DFT results

* Cu2 Hf1 S1 Se2 in No. 12, under uniaxial strain of +1.2% in the [010] direction: DFT (PBEsol) volume 19.5 Å^3/atom
* Cd1 O10 V4 in No. 38, under uniaxial strain of +1.5% in the [001] direction: DFT (r2SCAN) volume 14.9 Å^3/atom
* SbTeO in I4/mmm: MS0 volume 21.9 Å^3/atom
* Ga6 Ta5 in No. 65: DFT (PBEsol) volume 16.1 Å^3/atom
* α-Ti3Au in Pm-3m: DFT (PBEsol) volume 16.3 Å^3/atom; vs measured: volume = 17.83 Å³/atom (diffraction)
* Hg3 S5 Se3 Zn5 in No. 156, under biaxial strain of +0.5% in the (0001) plane: MACE-MPA-0 (machine-learned potential) volume 24.0 Å^3/atom
* As2 La4 Te1 W1 in No. 10: DFT (r2SCAN) volume 30.5 Å^3/atom
* Au4 Ce1 Ga1 Zn1 in No. 129: DFT (PBEsol) volume 18.3 Å^3/atom